[rSCAN] tetragonal V-W compound V5W4 [I4/mmm, no. 139], Mo_V (8-fold site), 1 of 15 replaced: D(E) averaged from about 0.4 eV below to about 0.4 eV above E_F = 0.961 states/eV per atom
[DFT-HSE06] tetragonal barium titanium phosphide BaTiP2 [P4/nmm, no. 129]: D(E) averaged from about 0.4 eV below to about 0.4 eV above E_F = 0.086 states/eV per atom
[MACE-MPA-0 (machine-learned potential)] monoclinic manganese beryllium telluride Mn5BeTe6 [Cm, no. 8] (remark: not the ground state): polycrystalline transverse sound velocity = 1.825 km/s, Debye temperature derived from elastic moduli = 193.8 K
[HSE06+D3(BJ)] orthorhombic SbAs [Imm2, no. 44]: computed band gap E_g = 0.00 eV [observed: SbAs (R3m): band gap = 0 eV (metallic, no gap)]